Calculated properties

Y3InGa3AlN8 (Pm), +1% uniaxial strain along [001]
functional: PBE
mean atomic volume: 14.6 Å³/atom

Si₅C (I4̄m2), +2% uniaxial strain along [001]
functional: r2SCAN
unit-cell parameter a: 3.562 Å
unit-cell parameter c: 15.73 Å
ρ: 2.536 g/cc
⟨d_NN⟩: 2.174 Å
shortest C nearest-neighbour distance: 2.053 Å
distance from C to its farthest first-shell neighbor: 2.053 Å

Cs₂Zn₃ZrF₁₂ (cesium zinc zirconium fluoride) (R3̄m), +3.6% biaxial strain in the (0001) plane
functional: SevenNet-l3i5 (machine-learned potential)
mean atomic volume: 18.6 Å³/atom

PNbS₄ (I4̄), +2% biaxial strain in the (001) plane
functional: r2SCAN
mean atomic volume: 26.3 Å³/atom

MgZn₄S₄Se (R3m), +4.5% uniaxial strain along [0001]
functional: PBE
calculated electronic band gap: 1.33 eV

Sr₂HfPbO₆ (strontium hafnium lead oxide) (Fm3̄m)
functional: PBE
mean atomic volume: 14.9 Å³/atom

BaZrTe₆ (barium zirconium telluride) (Amm2), +3% biaxial strain in the (001) plane, other dimensions held
functional: PBE
N(E) within ~0.2 eV of E_F: 0.489 states/eV per atom

La₃NbO₇ (lanthanum niobium oxide) (Cmcm), -1.5% uniaxial strain along [100]
functional: PBE
mean atomic volume: 15.1 Å³/atom
lab value: unstrained La3NbO7 (Cmcm): volume = 15.01 Å³/atom (diffraction)

trigonal Te (P3121), +3.6% biaxial strain in the (0001) plane
functional: LDA
remark: without LO-TO splitting
highest phonon wavenumber at q = 0 (without LO–TO splitting): 130 cm^-1
lab value: unstrained Te (crystalline tellurium, P3121): highest zone-centre phonon = 142 cm⁻¹ (Raman scattering)

HfSi₅C₆ (P3m1)
functional: GFN1-xTB (tight binding)
lowest q = 0 optical phonon frequency ν_opt (minus sign if imaginary): 47.49 cm^-1

magnesium sulfide (MgS) (P6₃mc)
functional: PBE
calculated electronic band gap: 3.30 eV

WMoSe₂Te₂ (P6̄m2)
functional: optB88-vdW
mean atomic volume: 24.3 Å³/atom

TiHf₂NbS₈ (titanium hafnium niobium sulfide) (Cmm2)
functional: MACE-MPA-0 (machine-learned potential)
compression modulus: 84 GPa

In₄GaAl₂P₇ (indium gallium aluminum phosphide) (R3m), at 1 GPa
functional: PBEsol
volumetric change: -1.308 %

V₃Fe₃Sn₂ intermetallic (P6̄m2)
functional: PBE
unit-cell parameter a: 5.557 Å
unit-cell parameter c: 4.406 Å
ρ: 7.861 g/cc
⟨d_NN⟩: 2.564 Å
shortest Fe nearest-neighbour distance: 2.485 Å
distance from Fe to its farthest first-shell neighbor: 3.072 Å

CuAlSSe (R3m), -2.25% biaxial strain in the (11-20) plane, other dimensions held
functional: PET-MAD-S 1.6 (machine-learned potential)
remark: without LO-TO splitting
highest phonon wavenumber at q = 0 (without LO–TO splitting): 543 cm^-1

YSc₃Al₃N₇ (yttrium scandium aluminum nitride) (R3m), +2.4% biaxial strain in the (0001) plane
functional: PBEsol
out-of-plane strain ε_⊥ for the (0001) orientation: -0.952 %

CdZn₂SSe₂ (P3m1)
functional: r2SCAN
mean atomic volume: 23.6 Å³/atom

cadmium bromide (CdBr₂), free-standing 2D crystal, on the lattice of CdCl2
functional: PBE
⟨d_NN⟩: 2.793 Å
thickness excluding van der Waals radii: 3.301 Å
⟨d_NN⟩ (Br site, 3-fold coordination): 2.793 Å

silica (SiO₂) (C2)
functional: PBE
average electron effective mass: 0.58 m_e
lab value: SiO2 (amorphous): electron mass = 0.5 m_e (film, tunnelling effective mass, thermally grown thin oxide, Fowler-Nordheim tunnelling)

Ba₂SrHf₃O₉ (barium strontium hafnium oxide) (P4/mmm)
functional: LDA
average electron effective mass: 0.44 m_e

SrZrNi₄Si₄ (strontium zirconium nickel silicide) (P4mm)
functional: SevenNet-l3i5 (machine-learned potential)
lowest q = 0 optical phonon frequency ν_opt (minus sign if imaginary): 85.06 cm^-1

eta2-AlCu (C2/m)
functional: PET-MAD-S 1.6 (machine-learned potential)
mean atomic volume: 13.7 Å³/atom
lab value: volume = 14.03 Å³/atom (diffraction)

PbSrSn₂O₆ (lead strontium tin oxide) (Fm3̄m)
functional: PBEsol
calculated electronic band gap: 0.91 eV

bridgmanite (magnesium metasilicate), at 2.5 GPa
functional: PET-OMat-S (machine-learned potential)
ΔH relative to Cm: -160.2 meV/atom

ZnGa2S4 (I-42m)
functional: PBEsol
remark: doubtful
⟨d_NN⟩: 2.294 Å
shortest interatomic distance involving Ga: 2.290 Å

Ga₄TeSeS₂, free-standing 2D crystal
functional: HSE06@PBE
calculated minimum direct energy gap: 2.296 eV

Ga₅AlP₆ (gallium aluminum phosphide) (P3m1), +0.5% uniaxial strain along [1-100]
functional: LDA
hole effective mass (harmonic mean over directions): 0.246 m_e

GeScSbSe₂Te₂ (I4̄m2), -2.4% uniaxial strain along [001]
functional: r2SCAN
strain energy per atom: 6.896 meV/atom
uniaxial stress σ (positive in tension): -3.318 GPa

Pd2V2GeSi3 (Pm)
functional: PBE
remark: doubtful
N(E) within ~0.2 eV of E_F: 0.337 states/eV per atom

GaAlAsSb (R3m)
functional: PBEsol
E_form: -0.23 eV atom⁻¹

Tl₂CoVF₇ (thallium cobalt vanadium fluoride) (Imma)
functional: r2SCAN
maximum atom-resolved spin moment: 2.790 μ_B